NaIrSe$_{2}$ (space group R3m), lattice parameters set to NaIrS$_{2}$ values by evGW0@r2SCAN -> calculated band gap 1.4 eV
Nb$_{3}$Si$_{5}$As (space group C2) by HISS -> calculated band gap 0.0 eV
AsSeCl (space group C2/m), under 4 GPa by rVV10 -> calculated band gap 0.9 eV
gallium(II) sulfide (space group R-3m) by LC-ωPBE -> calculated band gap 7.0 eV; vs experiment: GaS (3-layer polytype, R-3m): band gap 2.55 eV (film, room-temperature photoluminescence)
antimony(III) selenide (space group C2/m) by M06-SX -> calculated band gap 0.5 eV; vs experiment: Sb2Se3 (orthorhombic, Pnma): band gap 1.2 eV (0 K, approximate)
L21 MnCo$_{2}$Sn by HSEsol -> calculated band gap 0.0 eV
Pb4CdTe2Se3 (space group Cm) by HSE06 -> calculated band gap 1.0 eV
CdSnTe$_{2}$ (space group R-3m), lattice parameters set to MgSnTe$_{2}$ values by HSE06 -> calculated band gap 0.0 eV
wurtzite ZnO (space group P63mc) by PBEsol -> calculated band gap 0.7 eV; vs experiment: band gap 3.2 eV (300 K)
C$_{6}$N$_{6}$O$_{3}$ (space group P6$_{3}$/m) by HSE06+D3(BJ) -> calculated band gap 3.8 eV
Ca$_{2}$Fe$_{2}$OS$_{2}$F$_{2}$ (space group I4/mmm) by optB88-vdW -> calculated band gap 0.0 eV
SrCa4CdS6 (space group C2/m), on the lattice of SrCa4CdSe6 by HSE06 -> calculated band gap 3.1 eV